Calculated properties

Crystal  Symmetry  Case  experimental value  Theory  Remark  Volume [A^3/atom]
Al4NPAs2  Cm  -  -  MACE-MPA-0 (machine-learned potential)  -  18.8
MgCdS2  R-3m  at 8 GPa  -  DFT-PBE  -  17.7
simple cubic Si  -  under biaxial strain of -1% in the (111) plane  unstrained Si (Fd-3m): volume = 20.02 Å³/atom (298 K, diffraction)  DFT-PBEsol  -  15.8
Ga4PAs3  Amm2  -3% biaxial strain in the (001) plane  -  PET-OMat-S (machine-learned potential)  -  22.2
WSnO5  I4mm  pressure: 4 GPa  -  DFT-PBE  -  18.4
cubic WC  -  -  WC (P-6m2): volume = 10.38 Å³/atom (300 K, diffraction)  DFT-r2SCAN  -  10.4
hexagonal ZnTe  P6_3mc  -  volume = 27.59 Å³/atom (diffraction)  PET-OMat-S (machine-learned potential)  -  29.6
InCsCl4  P4_2/nmc  -  -  SevenNet-l3i5+D3(BJ) (machine-learned potential)  -  37.8
Cr  Im-3m  -  volume = 11.99 Å³/atom (diffraction)  PW91  doubtful  11.5
ordered SrZr0.5Ti0.5O3  Amm2  initial space group Amm2  -  DFT-PBE  -  13.6
ordered Cd0.2Hg0.2Zn0.6S  R3m  under biaxial strain of -1.6% in the (0001) plane  -  DFT-PBEsol  -  21.0
ordered Cs0.5Rb0.5H  R-3m  -  -  DFT-PBEsol  -  28.3
PbSrF4  P4/mmm  -  -  DFT-PBEsol  -  16.5
TaLaO4  P2/c  -  TaLaO4 (Cmc21): volume = 13.70 Å³/atom (diffraction)  PET-OMat-S (machine-learned potential)  -  14.1
K2TeO3  P-3  -  volume = 20.11 Å³/atom (diffraction)  PET-OMat-S+D3(BJ) (machine-learned potential)  -  20.1
Zr2CSn MAX phase  -  under biaxial strain of -0.75% in the (0001) plane  -  DFT-r2SCAN  -  17.9
Ni2CoB3  C2/m  pressure: 3 GPa  -  PET-OMat-S (machine-learned potential)  -  7.9
spinel Lu2MgS4  -  -  volume = 23.44 Å³/atom (diffraction)  DFT-PBEsol  -  22.9
Cu2MgSnS4  P-3m1  at 6 GPa  -  CHGNet 0.3.0 (machine-learned potential)  doubtful: it relaxed to a cell whose proportions differ from the given one's by over 8%  19.5
Ga2TeSe  P3m1  P3m1 order with 40% unlike pairs  -  PBE+D3(BJ)  -  27.1
wurtzite LiCl  -  +0.8% strain applied along the [0001] axis  unstrained LiCl (Fm-3m): volume = 17.00 Å³/atom (diffraction)  RPBE  -  22.7
SiGe  Pm  -1% biaxial strain in the (001) plane  -  Tersoff (force field)  -  20.9
Ru2NbZrSi2  Pm  +1% strain applied along the [100] axis  -  PET-MAD-S 1.6 (machine-learned potential)  -  15.3
Bi3SbSTe5  P1  -  -  PET-OMat-S+D3(BJ) (machine-learned potential)  -  32.0